Simulation summary

| formula | space group | system | theory | remark | result | observed |
|---|---|---|---|---|---|---|
| AlZnMg2 | P6_3/mmc | - | LDA | - | volume 18 Å³/atom | - |
| ordered Sn1.5Si1.5N4 | C2 | +1.5% axial strain along [001] at fixed cross-section | HSE06 | - | calculated smallest direct gap 2.855 eV; energy relative to the unstrained cell 2.237 meV/atom; uniaxial stress, positive in tension 4.183 GPa | - |
| C7H7NO3S | P-1 | at 6 GPa | GW (G0W0 from r2SCAN) | - | calculated smallest direct gap 3.782 eV | - |
| stannite Cu2CdGeSe4 | I-42m | -4.5% biaxial strain in the (100) plane, other dimensions held | PET-OMat-S+D3(BJ) (machine-learned potential) | - | energy relative to the unstrained cell 42.74 meV/atom; mean in-plane stress, positive in tension -7.309 GPa | - |
| Rh8Mo | I4/mmm | - | PET-OMAD-S (machine-learned potential) | - | formation energy -0.1 eV/atom | - |
| ordered Cs0.5Rb0.5CdBi | P4mm | - | r²SCAN | without LO-TO splitting | highest zone-center phonon 123 cm-1 | - |
| ReSnS4 | C2/m | at 6 GPa | HSE06 | - | density of states within about 0.2 eV of the Fermi level 0.312 states/eV per atom; spin polarisation near the Fermi level 15.48 %; largest spin moment on one atom 0.812 μB | - |
| Te2I (ditellurium iodide) | C2/m | - | PET-OMat-S+D3(BJ) (machine-learned potential) | - | lowest optical phonon at the zone centre (negative if imaginary) 30.89 cm⁻¹ | - |
| NbIn3P2Cl2 | Fmm2 | - | rev-vdW-DF2 | - | formation energy -0.4 eV/atom | - |
| Sn2HgSeTe2 | Imm2 | - | HSE06 | - | formation energy -0.2 eV/atom | - |
| Zn4Cu3Mn | P4/mmm | - | r2SCAN+SOC | - | magnetic moment 0.4 μB/atom | - |
| marcasite-type iron diselenide | Pnnm | - | WC | - | volume 17 Å³/atom | volume 16.51 Å³/atom (148 K, diffraction) |
| famatinite (Cu3SbS4) | - | [110] axis strained uniaxially by +1.6% | r²SCAN | - | volume 19 Å³/atom | unstrained Cu3SbS4 (I-42m): volume 19.55 Å³/atom (diffraction) |
| Cu5PO4Te | P4/nmm | - | r2SCAN+D4 | - | lowest optical phonon at the zone centre (negative if imaginary) -51.67 cm⁻¹ | - |
| SiBi4Te7 | P-3m1 | +1.5% isotropic strain within the (0001) plane | rev-vdW-DF2 | - | volume 33 Å³/atom | - |
| ordered SrCd0.5Zn0.5OTe | P3m1 | - | LAK | - | volume 26 Å³/atom | - |
| C7H6FN3O4S2 | P1 | - | optB88-vdW | doubtful | electron effective mass 7.24 m_e | - |
| Sr3AsClBr2 | P4/mmm | (001) plane strained biaxially by +1%, remaining dimensions unchanged | HSE06 | - | calculated band gap 2.4 eV | - |
| PtMnTe | R3m | - | SOGGA | - | magnetic moment 0.0 μB/atom | - |
| Ta3ZrC4 | Pm-3m | keeping the Ta3MoC4 lattice | HSE06 | - | density of states within about 0.2 eV of the Fermi level 0.211 states/eV per atom | - |
| AlIn2P3 | Imm2 | keeping the In2AlAs3 lattice | mBJ | - | calculated smallest direct gap 1.566 eV | - |
| Sn4HfSe10 | P-3m1 | -1.5% isotropic strain within the (0001) plane | HSE06@PBE | - | calculated band gap 1.1 eV | - |
| Ru2Ni3PtAl6 | P4/mmm | - | LDA | - | density of states within about 0.4 eV of the Fermi level 0.385 states/eV per atom | - |
| ZnGa2SnN4 | Pm | - | PBEsol | doubtful: the gap is so narrow that the bands may be inverted | hole mass (harmonic mean over directions) 0.178 m_e | - |
| PbFe4As10O22 | P-1 | -0.5% biaxial strain in the (001) plane | HISS | not the ground state | magnetic moment 0.5 μB/atom | - |
| Cs2FeBrF6 | I4/mmm | -1.2% uniaxial strain along [110] | HSE12 | - | calculated band gap 3.6 eV | - |
| CrCoPt2 | P4/mmm | +3% biaxial strain in the (001) plane | HSE12s | doubtful: it relaxed to a cell whose proportions differ from the given one's by over 8% | density of states within about 0.2 eV of the Fermi level 0.709 states/eV per atom; spin polarisation near the Fermi level -0.05 %; largest spin moment on one atom 3.778 μB; energy relative to the unstrained cell 173.2 meV/atom; mean in-plane stress, positive in tension 5.290 GPa | - |
| AlNb5C2 | P-6m2 | - | vdW-DF2 | - | density of states within about 0.2 eV of the Fermi level 0.670 states/eV per atom | - |
| ordered Hg0.8Zn0.2Se0.4Te0.6 | R3m | +4.5% [0001]/[1-100] shear strain | r²SCAN | - | mean distance to the nearest neighbour 2.715 Å; shortest distance from Hg to its first shell of neighbours 2.662 Å; longest distance from Hg to its first shell of neighbours 2.818 Å | - |
| In4P3Bi | I-42m | - | GFN1-xTB (tight binding) | - | shear modulus (Hill average) 21.05 GPa; Young's modulus (Hill average) 56.30 GPa; elastic constant C11 77.08 GPa; elastic constant C12 48.32 GPa; elastic constant C13 47.82 GPa; elastic constant C33 77.44 GPa | - |
| Ag2Li | Fd-3m | - | OFR2 | - | density of states within about 0.2 eV of the Fermi level 0.315 states/eV per atom | - |
| Al4Ni2IrPt | Pmm2 | - | MACE-MPA-0 (machine-learned potential) | - | shear modulus (Hill average) 52.16 GPa; Young's modulus (Hill average) 143.6 GPa; Poisson's ratio (Hill average) 0.377; longitudinal speed of sound in a polycrystal 5.220 km/s; transverse speed of sound in a polycrystal 2.323 km/s; elastic Debye temperature 330.6 K | - |